Task: estimate the PET-MAD-S 1.6 (machine-learned potential) result for Ti3TaIn2C2 (P3m1).
Answer: cell volume per atom 15 Å3/atom

Task: estimate the SOGGA result for CdGa4Sb4Te (R3m).
Answer: cell volume per atom 29 Å3/atom

Task: estimate the PBEsol result for Cu2HgSnTe2Se2 (Fmm2).
Answer: cell volume per atom 27 Å3/atom

Task: estimate the r2SCAN result for CaPtGe (P6_3/mmc).
Answer: cell volume per atom 21 Å3/atom
In the lab, CaPtGe (Pnma) shows a volume of 19.59 Å³/atom (diffraction).

Q: What does OFR2 give for Ba2Ag2In (Immm)?
A: The cell volume per atom is 30 Å3/atom.

Task: estimate the HSE06 result for V (Pm-3n).
Answer: cell volume per atom 13 Å3/atom
Experiment gives V (Im-3m) a volume of 13.72 Å³/atom (diffraction).

Task: estimate the PBEsol result for δ-hafnium mononitride (ε_biax = +1% in the (111) plane).
Answer: cell volume per atom 12 Å3/atom
Experiment gives unstrained HfN (Fm-3m) a volume of 11.53 Å³/atom (diffraction).

Q: What does r2SCAN+D3(BJ) give for Hf3PtSe8 (P-3m1) (+1.6% biaxial strain in the (0001) plane)?
A: The cell volume per atom is 25 Å3/atom.

Task: estimate the r2SCAN+D3(BJ)+SOC result for Heusler HfPd2Sn (Fm-3m) (-0.8% biaxial strain in the (001) plane).
Answer: cell volume per atom 17 Å3/atom

Q: What does SevenNet-l3i5 (machine-learned potential) give for CuCd2GaSe4 (I-4) (-1.2% biaxial strain in the (110) plane)?
A: The cell volume per atom is 26 Å3/atom.

Task: estimate the MACE-MPA-0+D3(BJ) (machine-learned potential) result for ScBiSe2Cl2 (Cm).
Answer: cell volume per atom 27 Å3/atom

Task: estimate the PBEsol result for InGa3AlAs2Sb3 (Cm) (pressure: 4.5 GPa).
Answer: cell volume per atom 25 Å3/atom

Q: What does r2SCAN give for LaOBr (P4/nmm)?
A: The cell volume per atom is 22 Å3/atom.
In the lab, it shows a volume of 21.31 Å³/atom (diffraction).

Q: What does HSE06 give for PdSe (P42/mmc) (at 6 GPa)?
A: The cell volume per atom is 21 Å3/atom.
When PdSe (P42/mbc) at ambient pressure is measured, the volume is 19.50 Å³/atom (153 K, diffraction).

Q: What does HSE06 give for Pd3PtSn4 (Pm)?
A: The cell volume per atom is 19 Å3/atom.

Task: estimate the WC result for TaNbV2O10 (Amm2).
Answer: cell volume per atom 15 Å3/atom

Task: estimate the r2SCAN result for Ti3TaIn2 (P4/mmm) (pressure: 7.5 GPa).
Answer: cell volume per atom 17 Å3/atom

Q: What does PET-OMat-S+D3(BJ) (machine-learned potential) give for BaMg2Sb2 (C2/c)?
A: The cell volume per atom is 31 Å3/atom.
As measured, BaMg2Sb2 (P-3m1) has a volume of 31.92 Å³/atom (diffraction).

Task: estimate the r2SCAN result for Mg4TaNbN6 (Cm) (pressure: 10 GPa).
Answer: cell volume per atom 12 Å3/atom

Task: estimate the r2SCAN result for Hf2NSe (R3m).
Answer: cell volume per atom 15 Å3/atom

Task: estimate the MACE-MPA-0 (machine-learned potential) result for CdGaAsTe (R3m).
Answer: cell volume per atom 30 Å3/atom

Task: estimate the r2SCAN result for Pb2SeS (C2/m).
Answer: cell volume per atom 28 Å3/atom

Task: estimate the MS-B86bl result for Ta7In (Fm-3m).
Answer: cell volume per atom 18 Å3/atom

Task: estimate the PBEsol result for MgGa2S3Te (P1).
Answer: cell volume per atom 24 Å3/atom